Simulation summary

r2SCAN+rVV10 gives KOH·4H2O (Cmm2, #35) a formation energy of -1.16 eV per atom. r2SCAN+rVV10 predicts that Rb9Mn2Sb2Cl7 (I4/mmm) has a formation energy of -1.74 eV per atom. PBE gives BFe2Ni (Pnma, #62) a formation energy of -0.21 eV per atom. PBE predicts that BaCsPS4 (P21/m, #11) has a formation energy of -1.24 eV per atom. r2SCAN+D4 gives MoTe2 (P31m, #157) a formation energy of -0.17 eV per atom. Measurements on MoTe2 (P21/m) find a formation enthalpy of -84 kJ/mol, or -0.2902 eV/atom (powder, 298.15 K, quoted from O'Hare and Hope). HSE06+D3 predicts that beta-GaSe has a formation energy of -0.67 eV per atom. As measured, GaSe (phase not stated) has a formation enthalpy of -38 kcal/mol (298 K). r2SCAN gives Hf3In2Li2Os2 (I4/mmm, #139) a formation energy of -0.47 eV per atom. r2SCAN predicts that BrLaO (P4/nmm, #129) has a formation energy of -3.31 eV per atom. r2SCAN+rVV10 gives CuKPdSe5 (P21/m, #11) a formation energy of -0.49 eV per atom. PBE predicts that CaNaO3Sb (P63, #173) has a formation energy of -1.88 eV per atom. PBE gives BaF6Zr (Cmme, #67) a formation energy of -3.84 eV per atom. r2SCAN+U gives Mn2V3O5 (Immm) a formation energy of -2.06 eV per atom. r2SCAN gives CrSnF6 (P-1) a formation energy of -2.72 eV per atom. r2SCAN gives Ge4Mn6Sb2Sc (P6/mmm, #191) a formation energy of -0.17 eV per atom. HSE06 gives BaCa5O6 (C2/m, #12) a formation energy of -2.86 eV per atom. r2SCAN predicts that LuN2Th (I41/amd, #141) has a formation energy of -1.80 eV per atom.